Computed values

K$_2$CaBr$_4$ (potassium calcium bromide) (C2/m) was studied in hybrid DFT (HSE06), where its mean atomic volume equals 35 Å^3/atom. PdNiAgIn2 (P3m1) was studied in HISS, where its mean atomic volume equals 18 Å^3/atom. intermetallic MnRh$_6$Cd$_5$ (Cmmm) was studied in PET-OMat-S (machine-learned potential), where its mean atomic volume equals 16 Å^3/atom. Within DFT (r2SCAN), Zn$_3$NiO$_4$ (zinc nickel oxide) (Cmmm) (remark: not the ground state) is found to have a mean atomic volume of 10 Å^3/atom. Within DFT (PBEsol), Sc2CoSiGe (C2/m) is found to have a mean atomic volume of 16 Å^3/atom. Within PET-OMat-S (machine-learned potential), RhAg2Au6 (Immm) is found to have a mean atomic volume of 17 Å^3/atom. Within DFT (PBEsol), lacunar spinel V$_4$GaSe$_8$ (F-43m) is found to have a mean atomic volume of 20 Å^3/atom. Experiment gives V4GaSe8 (F-43m) a volume of 20.02 Å³/atom (diffraction). ordered Mg0.25Zn0.5Cd0.25S0.25Se0.25Te0.5 (P1, triclinic) was studied in DFT (PBEsol), where its mean atomic volume equals 26 Å^3/atom.